crystal; symmetry; system; theory; remark; result; experiment
CdZnSi2P4; I-4; -; r2SCAN; -; "lattice thermal conductivity κa at 300 K from r2SCAN BTE calculations 15.60 W/m·K; lattice thermal cond. κ_latt ∥ b (T = 300 K, r2SCAN, Boltzmann eq.) 15.60 W/m·K; κL,c(300 K) from DFT (r2SCAN) + phonon BTE 14.79 W/m·K; r2SCAN BTE mean free path Λ50 at 50% thermal conductivity accumulation at 300 K 457.1 nm; lattice contribution to the thermal conductivity at 300 K (directional average, single isotope per element, r2SCAN + BTE) 15.85 W/m·K; Γ_4ph/Γ_total of heat-carrying phonons at 300 K (r2SCAN, BTE) 7.4 %"; -
monoclinic Ga2O3; -; -; HSE06; -; calculated Eg (direct) 4.20 eV; smallest direct gap 4.9 eV (β, ARPES)
Cr2O5P; #15; -; Boltzmann equation in the hybrid HSE06; without scattering by spins; "κL,max/κL,min at 300 K (HSE06, BTE) 1.70; phonon thermal conductivity κph in the direction where it is lowest, from the Boltzmann equation with HSE06 at 300 K 6.93 W/m·K; HSE06 lattice thermal conductivity κ_lat at 300 K, averaged over x, y and z 8.57 W/m·K"; -
SnLi2S3; #9; -; AMSET without the carriers' screening of phonons (r²SCAN's bands fitted to HSE06's, with spin-orbit coupling); -; "Fröhlich scattering fraction for holes in the impurity-free crystal at 600 K 92 %; best-to-worst-axis S²σ ratio at 600 K from AMSET, at the hole concentration that maximises the best-axis S²σ 4.2; (S²σ)_max for hole doping along the highest-PF axis (AMSET, T = 600 K) 4.1 μW/(cm K²); AMSET electrical conductivity at 600 K for a hole concentration of 10¹⁹ cm⁻³ 4 S/cm; AMSET-calculated mobility at 600 K for a hole concentration of 10¹⁹ cm⁻³ 2 cm² V⁻¹ s⁻¹"; -
NiBa3O4; #161; (0001) face; r2SCAN; may be polar; γ_surf 0.7 J m⁻²; -
ZrCe4Ba5O15; #12; -; HSE06; -; heat of formation -3.2 eV atom⁻¹; -
TiGeO3; #148; -; r²SCAN's bands fitted to HSE06's (with spin-orbit coupling); -; band gap used in the calculation (HSE06 with spin-orbit coupling) 1.93 eV; -
LiV4O10; P1; -; r²SCAN+U; -; atomic volume 14 Å^3/atom; -
PtCo7; #225; -; r2SCAN; -; "rigidity modulus 100 GPa; Young's modulus E 259 GPa"; -
Pt2Nb; #71; (110) face; r2SCAN; -; WF 4.9 eV; -
Sm8Sb3O8; #12; (201) face; r2SCAN; -; γ_surf 0.9 J m⁻²; -
NiAs-type AlP; #194; -; HSE06; -; calculated band-gap energy 0.0 eV; AlP (F-43m): band gap 2.45 eV (300 K)
alpha-ScO(OH); Pnma; -; HSE06; -; calculated band-gap energy 6.5 eV; -
Al3SmBr12; #152; (11-20) face; r²SCAN+rVV10; may be polar; γ_surf 0.3 J m⁻²; -
kesterite Ag2ZnGeS4; I-4; -; QSGW; -; calculated band-gap energy 2.9 eV; Ag2ZnGeS4 (tetragonal, I-42m): band gap 2.5 eV
RhLaSe3; #62; -; AMSET without the carriers' screening of phonons (r²SCAN's bands fitted to HSE06's, with spin-orbit coupling); -; "μe (AMSET, 600 K) 19 cm² V⁻¹ s⁻¹; AMSET-calculated power factor (PF) at 600 K, maximised over electron concentration 30.4 μW/(cm K²); AMSET thermopower at n = 10¹⁹ cm⁻³ and T = 600 K -486 μV/K; maximum n-type thermoelectric figure of merit at 600 K for an assumed κL 1.19; AMSET-calculated n-type mobility at 600 K along the axis with the second-highest mobility 15 cm² V⁻¹ s⁻¹; 1/τ_POP (electrons, pure crystal, 600 K) 119.1 per ps"; -
GdPd; Cmcm; -; r2SCAN; -; bulk modulus B0 85 GPa; -
CoZrSc2; #63; -; r2SCAN; -; "ρ 4.95 g/cc; formation energy with respect to competing phases 52 meV atom⁻¹; energy of cohesion 4.74 eV atom⁻¹; DOS(EF) 0.81 per eV per atom"; -
gamma-Ni; -; -; r²SCAN, with independent particles; -; "film k at 365 nm 3.03; n_film(365 nm) 1.35"; -
Bi4MgO9; P2/c; -; Boltzmann equation in r²SCAN; -; mode-averaged phonon linewidth normalized by frequency at 300 K with the r2SCAN meta-GGA 10.3 %; -
W4ZnCu3O16; #1; -; r²SCAN+U; -; "ρ 7.79 g/cc; formation energy with respect to competing phases 3 meV atom⁻¹"; -
Al2PbO4; #40; -; HSE06; without LO-TO splitting; maximum zone-center phonon frequency (no LO-TO splitting) 894 cm-1; -
MoLiS2; #2; -; r²SCAN+rVV10; -; atomic volume 15 Å^3/atom; volume 15.02 Å³/atom (diffraction)
Ca6SnO8; Fm-3m; -; HSE06; -; lattice contribution to the thermal conductivity at 300 K, maximum over all directions (Boltzmann transport, HSE06) 8.09 W/m·K; -